Crystal  Space group  Case  Functional  Remark  Result  measured
monoclinic CsHF  C2/m  K_Cs center, substituted fraction x = 1/8  GGA-PBEsol  -  a 5.757 Å; cell parameter along the b axis 5.758 Å; length of lattice vector c 8.498 Å; average distance from the dopant site to its 5 nearest neighbors 2.702 Å; volume change per atom -2.864 %  -
Ir4Pt5  I4/mmm  (110) surface, 11.7 Å film  r²SCAN  -  work function Φ 5.69 eV  -
(110) monoclinic Sr3NiAg surface  C2/m  t_film = 12.0 Å  HSE  doubtful: it includes the strain energy of another functional's geometry  E_surf 0.57 J/m^2  -
GdAlO3 perovskite  -  -  r²SCAN  -  volume 10.4 Å³ per atom  volume = 10.38 Å³/atom (295 K, diffraction)
(101) tetragonal CsRh2As2 surface  I4/mmm  t_film = 7.7 Å  GGA-PBEsol  -  work function Φ 3.92 eV  -
(110) tetragonal Ti2TaBi surface  P4/mmm  t_film = 4.9 Å  r²SCAN  -  density of states within about 0.2 eV of the Fermi energy 1.368 states/eV per atom  -
paramontroseite VO2  -  Hf_V center, substituted fraction x = 1/8  optPBE-vdW  -  spin polarisation of the electronic states near the Fermi level 91.34 %; net μ_spin per cell 7 μB  -
monoclinic MoO2Cl2  Cc  -  HSE  -  calculated largest eigenvalue gap in the neighborhood of the Fermi level 3.097 eV; calculated E_LUMO − E_HOMO 3.097 eV  -
monoclinic In2Sb4Te9  Cm  nanosheet, 1 monolayer  r2SCAN+D3(BJ)  doubtful  electron affinity χ 4.60 eV  -
tetragonal Ba5Bi2O2  P4/mmm  Sn_Bi center (12-fold site), substituted fraction x = 1/8  rev-vdW-DF2  doubtful: it includes the strain energy of another functional's geometry  substitution energy 1.21 eV  -
hexagonal LuFe4B  P6/mmm  C_B center, substituted fraction x = 1/6  GGA-PBEsol  -  a 4.920 Å; length of lattice vector c 6.865 Å; average distance from the dopant site to its 6 nearest neighbors 1.992 Å; volume change per atom -0.448 %  -
rhombohedral Hf2InN  R3m  -  PET-OMat-S (machine-learned potential)  without LO-TO splitting  highest phonon wavenumber at q = 0 (without LO–TO splitting) 503 cm^-1  -
trigonal HfSnS2Te2  P3m1  V_S⁰ center (site 1 of 4), 36-atom supercell, referenced to the pure elements  MACE-MPA-0 (machine-learned potential)  doubtful: it includes the strain energy of another functional's geometry  formation energy E_f 2.82 eV  -
CaZnHf2N4  Cmcm  Sc substituting for Ca, 1 in 4  r2SCAN+D3(BJ)  -  calculated largest eigenvalue gap in the neighborhood of the Fermi level 0.817 eV; calculated E_LUMO − E_HOMO 0.000 eV  -
TiCoSi4  R-3m  (11-20) surface, 7.2 Å film  HSEsol  doubtful: it includes the strain energy of another functional's geometry  E_surf 2.09 J/m^2  -
tetragonal Cs2AgInCl6  I4/mmm  Te_Cl center, substituted fraction x = 1/18  GGA-PBEsol  -  substitution energy 3.06 eV  -